Calculated properties

[r2SCAN+SOC] ZrMoAl6 (P4/mmm), Nb atom occupying a Zr lattice site (NbZr), 1 in 4: substitutional energy = 0.1 eV
[HSE06] Ruddlesden–Popper K2SrTa2O7: calculated width of the largest electronic gap close to E_F = 3.632 eV, calculated highest occupied to lowest unoccupied eigenvalue gap = 3.632 eV [expt.: optical gap = 3.8 eV (roughly, at an unstated temperature, by diffuse reflectance, on a powder)]